Simulation summary

Calculations on zinc-blende cadmium(II) selenide with rVV10 yield a mean atomic volume of 30.1 A^3/atom. Experimentally, CdSe (P63mc) has a volume of 28.05 Å³/atom (diffraction). With SevenNet-0 (machine-learned potential), we obtain for lanthanum titanium trioxide (LaTiO₃) (space group P3̄m1) (at 10 GPa) a mean atomic volume of 12.3 A^3/atom. Experimentally, LaTiO3 (Pm-3m) at ambient pressure has a volume of 12.05 Å³/atom (diffraction). With DFT-r2SCAN, we obtain for PbHgSeTe (space group R3m) (at 1.5 GPa) a mean atomic volume of 28.1 A^3/atom. Calculations on PbZnS2 (space group P3m1) with PET-OMat-S (machine-learned potential) yield a mean atomic volume of 27.1 A^3/atom. With DFT-PBEsol, we obtain for SrAl₂PbO₆ (space group P4/mmm) (at 1.5 GPa) a mean atomic volume of 10.6 A^3/atom. Calculations on magnesium titanium trioxide (MgTiO₃) (space group P4mm) (at 2.5 GPa) with DFT-PBEsol yield a mean atomic volume of 11.8 A^3/atom. In the lab, MgTiO3 (R-3) at ambient pressure shows a volume of 10.25 Å³/atom (diffraction). With DFT-PBEsol, we obtain for C₂Si₃ (space group C2/m) a mean atomic volume of 11.7 A^3/atom. Calculations on Be₅Pd (space group F4̄3m) with DFT-PBE yield a mean atomic volume of 8.9 A^3/atom. Calculations on zinc-blende scandium(III) nitride (space group F4̄3m) with DFT-PBE yield a mean atomic volume of 14.6 A^3/atom. In experiments on ScN (Fm-3m), the volume is 10.94 Å³/atom (diffraction). With r2SCAN+D3(BJ), we obtain for Zr₃TiSnAl₃ (space group Pm) a mean atomic volume of 18.8 A^3/atom. Calculations on wurtzite indium mononitride (at 3 GPa) with DFT-PBEsol yield a mean atomic volume of 15.2 A^3/atom. In experiments on InN (P63mc) at ambient pressure, the volume is 15.39 Å³/atom (diffraction). With DFT-r2SCAN, we obtain for Ge3TiO8 (space group C2/m) a mean atomic volume of 9.6 A^3/atom.